Q: What does WC give for Pt2Mo-type VNi2 (Immm, orthorhombic)?
A: The DOS within ~0.2 eV of E_F is 0.861 states/eV per atom and the mean magnitude of the group velocity on the Fermi surface is 3.470 10⁵ m/s.

Task: estimate the r2SCAN+D3(BJ) result for cubic Li3P (trilithium phosphide) (Fm-3m, cubic).
Answer: arithmetic mean of the Voigt and Reuss shear moduli 44.21 GPa, polycrystalline Young's modulus (Hill) 102.2 GPa, elastic constant C11 76.46 GPa, elastic constant C12 35.91 GPa and elastic constant C44 73.96 GPa

Experimentally, Si3N4 (P63/m) has a volume of 10.39 Å³/atom (200 K, diffraction).
Task: estimate the PBE result for beta-Si3N4 (P63/m).
Answer: volume 10.6 A^3/atom

Task: estimate the PBE result for a 2D sheet of ordered MoSe1.5S0.5.
Answer: average in-plane Young's modulus Y_2D 109.0 N/m

Experiment gives unstrained CoSi (P213) a highest zone-centre phonon of 420 cm⁻¹ (single crystal, infrared reflectivity).
Task: estimate the PBEsol result for B20 cobalt monosilicide (P2_13, cubic) (+3.6% biaxial strain parallel to (001), zero out-of-plane strain) (remark: without LO-TO splitting).
Answer: highest phonon wavenumber at q = 0 (without LO–TO splitting) 400 cm^-1

Task: estimate the PBEsol result for cubic Te (tellurium) (Pm-3m, cubic) (P = 4.5 GPa).
Answer: DOS within ~0.2 eV of E_F 0.538 states/eV per atom

Task: estimate the PET-MAD-S 1.6+D3(BJ) (machine-learned potential) result for 3R-molybdenum(IV) selenide.
Answer: volume 20.6 A^3/atom

Task: estimate the PBEsol result for cubic TiSiO4 (titanium orthosilicate) (F-43m, cubic).
Answer: volume 20.5 A^3/atom

Task: estimate the PBE+D3(BJ) result for hexagonal ordered W0.5Mo0.5S2 (P-6m2, hexagonal) (shear strain of +3.6% between the [1-100] and [0001] directions).
Answer: harmonic average of the effective mass of holes over crystal directions 0.673 mₑ, E_strain 1.454 meV/atom and tangential stress 0.705 GPa

Task: estimate the PBE result for FeNi2 (I4/mmm).
Answer: minimum optical phonon frequency ω_min at the Γ point (imaginary modes negative) 171.9 cm^-1

Task: estimate the PBEsol result for monoclinic AgFeO2 (silver iron oxide) (C2/m, monoclinic).
Answer: magnetic moment per atom 0.00 Bohr magnetons per atom

Q: What does PW91 give for trigonal Tl2As2HfS6 (P-3, trigonal)?
A: The E_f is -0.64 eV/atom.

Q: What does PBE give for InAu2Sb3 (P3m1) (at 1.5 GPa)?
A: The DOS within ~0.2 eV of E_F is 0.525 states/eV per atom.

Q: What does PBE+U give for monoclinic MnZnTe3O8 (C2, monoclinic)?
A: The E_f is -1.67 eV/atom.

Task: estimate the PBE result for a 2D sheet of GeSe (germanium monoselenide).
Answer: minimum optical phonon frequency ω_min at the Γ point (imaginary modes negative) 73.74 cm^-1

Task: estimate the MACE-MPA-0+D3(BJ) (machine-learned potential) result for rhombohedral AgLiCl2 (R-3m, rhombohedral) (+1% axial strain in the [0001] direction).
Answer: minimum optical phonon frequency ω_min at the Γ point (imaginary modes negative) 69.53 cm^-1